Simulation summary

Task: estimate the r2SCAN+U result for FeCr2Ti3(PO4)6 (space group P1).
Answer: volume 12 Å³/atom

Task: estimate the r2SCAN+rVV10 result for La4GeTe2Se (space group P2/m).
Answer: volume 32 Å³/atom

Q: What does DFT (r2SCAN) give for Ta3CAs (space group Cmcm)?
A: The volume is 15 Å³/atom.

Q: What does r2SCAN+rVV10 give for Tb3SiBr3 (space group I4132)?
A: The volume is 27 Å³/atom.
When it is measured, the volume is 26.93 Å³/atom (293 K, diffraction).

Q: What does r2SCAN+U give for Li2Mg2MnFe(PO4)4 (space group P1)?
A: The volume is 11 Å³/atom.

Task: estimate the DFT (r2SCAN) result for Y4ZrRh5 (space group P4/mmm).
Answer: volume 20 Å³/atom

Task: estimate the DFT (r2SCAN) result for SrPdAsO6 (space group P312).
Answer: volume 13 Å³/atom

Task: estimate the r2SCAN+U result for Rb2Ce2Fe4O9 (space group Cmmm).
Answer: volume 14 Å³/atom

Task: estimate the DFT (r2SCAN) result for Co7Ga3 (space group C2/m).
Answer: volume 12 Å³/atom

Task: estimate the DFT (r2SCAN) result for ErCoSi (space group Pnma).
Answer: volume 16 Å³/atom

Task: estimate the r2SCAN+rVV10 result for BaPd4Bi12 (space group Im-3).
Answer: volume 29 Å³/atom

Task: estimate the DFT (r2SCAN) result for apatite-type Sr5V3O12Br.
Answer: volume 16 Å³/atom

Task: estimate the DFT (r2SCAN) result for CsSnF3 (space group Pnma).
Answer: volume 22 Å³/atom
In experiments on CsSnF3 (P21/c), the volume is 22.72 Å³/atom (296 K, diffraction).

Task: estimate the DFT (r2SCAN) result for Ca2P2O7·2H2O (space group P-1).
Answer: volume 11 Å³/atom
Experiment gives it a volume of 11.17 Å³/atom (diffraction).

Task: estimate the DFT (r2SCAN) result for Sc4O4Se3 (space group Amm2).
Answer: volume 15 Å³/atom

Task: estimate the DFT (r2SCAN) result for La2VIr3P4 (space group P-4m2).
Answer: volume 17 Å³/atom

Task: estimate the DFT (r2SCAN) result for Ca3Pt4Si4 (space group Immm).
Answer: volume 19 Å³/atom

Task: estimate the DFT (r2SCAN) result for Mg3CoAl3Si2 (space group P-62m).
Answer: volume 16 Å³/atom

Task: estimate the DFT (r2SCAN) result for TaMn (space group Pm-3m).
Answer: volume 14 Å³/atom

Task: estimate the r2SCAN+rVV10 result for Rb3Ce2YTe6 (space group C2/m).
Answer: volume 39 Å³/atom

Task: estimate the r2SCAN+rVV10 result for NbPo2 (space group R3m).
Answer: volume 30 Å³/atom

Q: What does r2SCAN+rVV10 give for Sr3Ni2Sb4 (space group C2/m)?
A: The volume is 27 Å³/atom.

Task: estimate the r2SCAN+rVV10 result for SrSb2S4 (space group Cc).
Answer: volume 26 Å³/atom

Q: What does r2SCAN+rVV10 give for Cs2HgPtCl6 (space group I4/mmm)?
A: The volume is 29 Å³/atom.